First-principles data

1. Ga2AlN3 (P3m1), P3m1 order with 33% unlike pairs: HSE06@PBE calculated smallest direct gap 3.517 eV; vs observed: Ga2AlN3 (alloy, P63mc): band gap 4.09 eV (film, photoluminescence peak)
2. Mg₂TiZrO₆ (R3, rhombohedral): MS2 calculated smallest direct gap 4.261 eV
3. alpha-LiAlO₂, uniaxially strained by -1% along [0001]: GW (G₀W₀@PBE) calculated smallest direct gap 9.114 eV
4. sinoite (Si₂N₂O): r2SCAN calculated smallest direct gap 5.627 eV
5. YGaAl2N4 (P3m1), on the lattice of ScGaAl2N4: PW91 calculated smallest direct gap 2.505 eV
6. BeCd₃S₂Se₂ (P3m1, trigonal): LDA calculated smallest direct gap 0.716 eV
7. HfSnGe₂O₈ (Cmm2, orthorhombic), +2.25% equibiaxial strain in (001), other strain components zero: HSE06@PBE calculated smallest direct gap 3.183 eV
8. CaPbF₄ (R-3m, rhombohedral), +1% (0001) biaxial strain: r2SCAN+rVV10 calculated smallest direct gap 5.352 eV
9. Hf₃ZrO₈ (P-4m2, tetragonal), +2% (110) biaxial strain: PBE calculated smallest direct gap 4.290 eV
10. MgZnTe₂ (P3m1, trigonal): HSE06@PBE calculated smallest direct gap 2.142 eV
11. trigonal Te: HSE06+D3(BJ) calculated smallest direct gap 0.643 eV; vs observed: band gap 0.33 eV (hexagonal)
12. Sn₃SiO₈ (Cmmm, orthorhombic), 5 GPa: HSE06 calculated smallest direct gap 3.115 eV
13. rhombohedral CsGeBr₃: GW (G₀W₀@PBE) calculated smallest direct gap 1.219 eV
14. Cs2Au2Br5Cl (Fmm2), +3% biaxial strain in the (001) plane, other dimensions held: HSE06@PBE calculated smallest direct gap 1.642 eV
15. InAl₂N₃ (P3m1, trigonal): LDA calculated smallest direct gap 1.279 eV
16. Mo₄Te₃S₅ (Cm, monoclinic), -1.5% (100) biaxial strain: HSE06@PBE calculated smallest direct gap 1.337 eV